DFT results

NbZrW2C4 in Imma, Imma order with 62% unlike pairs / r2SCAN+rVV10+SOC (remark: doubtful: it includes the strain energy of another functional's geometry) / energy relative to the P2/m order: 56.94 meV/atom
tetragonal S2W3 in I4/mmm, No. 139 / GFN1-xTB (tight binding) / density of states within about 0.2 eV of the Fermi level: 0.701 states/eV per atom
Au8Ag2InGa in P2/m / PET-MAD-S 1.6 (machine-learned potential) / energy relative to the C2/m order: -0.606 meV/atom
tetragonal CuGa2MnPd4 in P4/mmm, No. 123, at 6 GPa / v2-sregTM / density of states within about 0.4 eV of the Fermi level: 0.387 states/eV per atom / largest spin moment on one atom: 3.753 μB
orthorhombic MoO12W3 in Pmm2, No. 25, -1% biaxial strain in the (010) plane / SevenNet-l3i5 (machine-learned potential) / energy relative to the unstrained cell: 2.109 meV/atom / mean in-plane stress, positive in tension: -2.382 GPa
tetragonal Ca3O7V2 in I4/mmm, No. 139 / HSE06 (remark: doubtful: it includes the strain energy of another functional's geometry) / energy of formation: -2.79 eV/atom
monoclinic Al2S2Se3 in Cm, No. 8, -2% uniaxial strain along [010] / r2SCAN+D3(BJ) / computed band gap: 1.97 eV
rhombohedral P in R-3m, No. 166, +2.4% uniaxial strain along [0001], other dimensions held / HSE06+BSE / binding energy of the lowest direct exciton: 0.873 eV / energy of the lowest bright exciton: 3.575 eV / refractive index at 589 nm with excitons: 2.322; vs measured: P (Cmce): exciton binding 0.0097 eV (at 12 K, by infrared magneto-reflection, on a single crystal); unstrained P (I-43m): refractive index 2.1442 (at 589 nm, isotropic form)
Mg2SiS4 in P-3m1 / PBEsol / volume: 19.7 Å³/atom
monoclinic C6Cl2N2S4 in P21/c, No. 14, at 6 GPa / r2SCAN+D3(BJ) / longest distance from S to its first shell of neighbours: 1.718 Å / change in volume: -18.59 %
monoclinic C6H6N2OTe2 in P21, No. 4 / MN12-SX / computed band gap: 1.04 eV
TiAgNiGa in F-43m / r2SCAN / elastic constant C44: 67.61 GPa / Poisson's ratio (Hill average): 0.421
trigonal Al6CoNi2Ru in P3m1, No. 156 / HSE12 / density of states within about 0.2 eV of the Fermi level: 0.316 states/eV per atom
monoclinic AsPSb2Si2Zn2 in C2, No. 5, +3% biaxial strain in the (001) plane / HSE06 / longest distance from Si to its first shell of neighbours: 2.596 Å / strain normal to the (001) plane: -2.025 %
In2ScN3 in P3m1 / LDA / computed band gap: 0.68 eV
tetragonal CoFe2Ge in P4/mmm, No. 123 / optPBE-vdW / density of states within about 0.2 eV of the Fermi level: 0.887 states/eV per atom / mean Fermi velocity: 1.911 10⁵ m/s / spin polarisation near the Fermi level: -68.16 % / largest spin moment on one atom: 2.291 μB / magnetocrystalline anisotropy (positive for an easy axis): 0.030 meV/atom / magnetocrystalline anisotropy per volume (positive for an easy axis): 0.397 MJ/m³
tetragonal BiFeO3, +3% uniaxial strain along [100] / optB88-vdW / largest spin moment on one atom: 3.683 μB; vs measured: unstrained BiFeO3 (rhombohedrally distorted perovskite, R3c): ordered moment 4.11 μB (single crystal, for Fe)
triclinic O7Sb4Se in P-1, No. 2 / HSE06+D3(BJ) / computed smallest direct gap: 1.012 eV
monoclinic CuFe2Se4 in C2/m, No. 12 / r2SCAN+rVV10 (remark: doubtful: it includes the strain energy of another functional's geometry) / energy of formation: -0.23 eV/atom
rhombohedral AlCuSe2 in R3m, No. 160 / LDA (remark: doubtful: it includes the strain energy of another functional's geometry) / energy relative to the I-42d order: 83.56 meV/atom
monoclinic Ge2In2O7, -3.6% biaxial strain in the (100) plane, other dimensions held / PBEsol / energy relative to the unstrained cell: 33.10 meV/atom / mean in-plane stress, positive in tension: -11.65 GPa
TaNiPt in C2/m, at 4.5 GPa / r2SCAN / longest distance from Ta to its first shell of neighbours: 2.808 Å / change in volume: -1.782 %
tetragonal MgO6Sn2Zn3 in P4mm, No. 99 / rev-vdW-DF2 / volume: 15.6 Å³/atom
Sr2Pd4ZnPb3 in P-4m2 / HSE12s / computed band gap: 0.00 eV